{"formula": "cubic BiNiTe", "sg": "P2_13", "xc": "PBEsol with the coupling to phonons", "electronic specific heat coefficient γ [mJ/(mol K²)]": 4.91}
{"formula": "tetragonal thorium diantimonide", "sg": "P4/nmm", "xc": "PBEsol", "phonon-limited electrical resistivity at room temperature in the lowest-resistivity direction [μΩ-cm]": 15.12, "ρ_max/ρ_min over crystal directions": 2.28, "ρph(77 K) from Ziman's resistivity formula [μΩ-cm]": 3.64, "phonon-limited temperature coefficient of resistivity α (300 K) [% per K]": 0.35, "Drude relaxation time at room temperature [fs]": 13.0, "ħω_p (PBEsol) [eV]": 4.51}
{"formula": "PbInI5", "sg": "P4/n", "xc": "r²SCAN+rVV10", "V/N [Å^3/atom]": 43.3}
{"formula": "tetragonal CdLi4O3", "sg": "I-4m2", "xc": "r²SCAN+rVV10", "net magnetic moment μ [μB/atom]": 0.00}
{"formula": "orthorhombic phosphorus oxynitride", "sg": "Pna2_1", "xc": "r²SCAN", "E_f [eV per atom]": -1.28, "measured": "PON (alloy, I-42d): formation enthalpy = -371.7 kJ/mol (298 K, high-temperature solution calorimetry in sodium molybdate melt)"}
{"formula": "monoclinic ClF2Si", "sg": "P2_1/c", "xc": "r²SCAN+rVV10", "calculated Kane parameter Ep for the transition across the lowest direct bandgap [eV]": 2.20}
{"formula": "Na2SrSbH", "sg": "P4/mbm", "xc": "r²SCAN+rVV10", "maximum eigenvalue of the hole effective-mass tensor [mₑ]": 2.28, "energy separation to the next band at the valence band maximum [eV]": 0.00, "minimum interband spacing to the next-higher band over near-edge electron states [eV]": 0.00, "minimum splitting between the top two valence bands near the VBM [eV]": 0.00, "magnitude of the exchange splitting of the conduction band edge [eV]": 0.00, "energy separation between the VBM and the opposite-spin valence band edge [eV]": 0.00}
{"formula": "tetragonal Al2Au2Y", "sg": "I4/mmm", "xc": "r²SCAN", "E_f [eV per atom]": -0.78}
{"formula": "trigonal As2LaLi2Na", "sg": "P-3m1", "xc": "r²SCAN", "net magnetic moment μ [μB/atom]": 0.00}
{"formula": "trigonal CHfN4Th", "sg": "P3m1", "xc": "HSE06", "calculated direct band gap [eV]": 3.23}
{"formula": "corundum-type cobaltic oxide", "xc": "r²SCAN", "remark": "without LO-TO splitting", "maximum zone-center phonon frequency (no LO-TO splitting) [1/cm]": 691}
{"formula": "tetragonal CaP4Sn2Zn", "sg": "I-4", "xc": "r²SCAN", "net magnetic moment μ [μB/atom]": 0.00}
{"formula": "double perovskite barium yttrium tantalate", "sg": "Fm-3m", "xc": "HSE06", "net magnetic moment μ [μB/atom]": 0.00}
{"formula": "MgRh2Si2", "sg": "I4/mmm", "xc": "PBE", "E_f [eV per atom]": -0.72}
{"formula": "hexagonal ordered WSe1.5S0.5", "sg": "P-6m2", "xc": "r²SCAN", "m*e along the lightest axis [mₑ]": 0.57, "electron effective mass in the heaviest direction [mₑ]": 13.56, "conduction-band density of states effective mass [mₑ]": 2.59, "energy of the next band above the CBM at the same k-point, relative to the CBM [eV]": 0.42, "minimum interband spacing to the next-higher band over near-edge electron states [eV]": 0.33, "smallest principal effective mass of holes [mₑ]": 0.51}
{"formula": "NaReO4", "sg": "I41/a", "xc": "r²SCAN", "calculated density [g cm⁻³]": 5.49, "signed distance to the hull of all other phases (positive above) [meV per atom]": -191, "cohesive energy [eV per atom]": 5.31, "measured": "density = 5.39 g/cm³"}
{"formula": "hexagonal GeNb3S6", "sg": "P6_3/mcm", "xc": "r²SCAN+rVV10, from the optical spectrum", "intraband plasma frequency [eV]": 2.39}
{"formula": "Mg4Hg3P2", "sg": "I4/mmm", "xc": "r²SCAN, for the best-conducting or the mean polarisation", "first plasmon energy Ep (best-conducting or mean polarisation) [eV]": 13.70}
{"formula": "vacancy-ordered double perovskite Cs2PdBr6", "sg": "Fm-3m", "xc": "rev-vdW-DF2", "net magnetic moment μ [μB/atom]": 0.00}
{"formula": "triclinic F2NbS2", "sg": "P-1", "xc": "r²SCAN+rVV10", "E_f [eV per atom]": -2.07}
{"formula": "monoclinic AlMoO4", "sg": "C2/m", "xc": "LDA", "low-frequency dielectric constant": 29.2}
{"formula": "rhombohedral ordered K0.5Na0.5BO2", "sg": "R32", "xc": "PBEsol", "E_f [eV per atom]": -2.29}
{"formula": "tetragonal H3Li3Pd", "sg": "P4/mmm", "xc": "r²SCAN", "phonon-limited electrical resistivity at room temperature in the lowest-resistivity direction [μΩ-cm]": 16.65, "ρ_max/ρ_min over crystal directions": 4.29, "r2SCAN electron-phonon resistivity at 77 K in the Ziman approximation [μΩ-cm]": 2.40, "phonon-limited (1/ρ)(dρ/dT) at room temperature from r2SCAN [% per K]": 0.518, "Drude relaxation time at room temperature (r2SCAN) [fs]": 24.1, "plasma energy ħω_p (r2SCAN) [eV]": 3.01}
{"formula": "orthorhombic strontium chlorite", "sg": "Amm2", "xc": "r²SCAN", "net magnetic moment μ [μB/atom]": 0.00}
{"formula": "Ta3Ir3ZnSb2", "sg": "Imm2", "xc": "HSE06", "V/N [Å^3/atom]": 19.0}
{"formula": "hexagonal AlC2CaNb2", "sg": "P6_3/mmc", "xc": "r²SCAN", "calculated density [g cm⁻³]": 5.03, "cohesive energy [eV per atom]": 5.92, "density of states at the Fermi level [per eV per atom]": 0.48}
{"formula": "cubic CdIn3", "sg": "Pm-3m", "xc": "r²SCAN", "E_f [eV per atom]": 0.02}
{"formula": "Ti3Re2Ni", "sg": "P-3m1", "xc": "r²SCAN", "E_f [eV per atom]": -0.45}
{"formula": "orthorhombic caesium sulfide", "sg": "Pnma", "case": "temperature: 300", "xc": "Boltzmann equation in PET-MAD, on a structure that the potential relaxed and DFT didn't", "average κL at room temperature (MLIP, BTE) [W m-1 K-1]": 0.46, "phonon thermal conductivity in the direction of highest conductivity at room temperature from Boltzmann transport calculations with an ML potential [W m-1 K-1]": 0.50, "MLIP-BTE phonon thermal conductivity at room temperature, minimised over all directions [W m-1 K-1]": 0.42, "lattice thermal conductivity anisotropy ratio κ_max/κ_min at room temperature (BTE, machine-learned potential)": 1.19, "average isotopically pure lattice thermal conductivity at room temperature (BTE, machine-learning potential) [W m-1 K-1]": 0.46, "phonon ⟨Γ/ω⟩ at room temperature (MLIP, BTE) [%]": 6.9}
{"formula": "rhombohedral Ba2P", "sg": "R-3m", "xc": "r²SCAN", "electron-phonon resistivity at 300 K [μΩ-cm]": 17.9}
{"formula": "tetragonal GeO4Ti", "sg": "I-4", "xc": "r²SCAN", "ion-clamped dielectric constant (r²SCAN)": 2.64}
{"formula": "tetragonal ordered Sr0.5Ca0.5Cu2O2", "sg": "I-4m2", "xc": "r²SCAN, averaged at 300 K", "mean hole effective mass mh* [mₑ]": 2.48}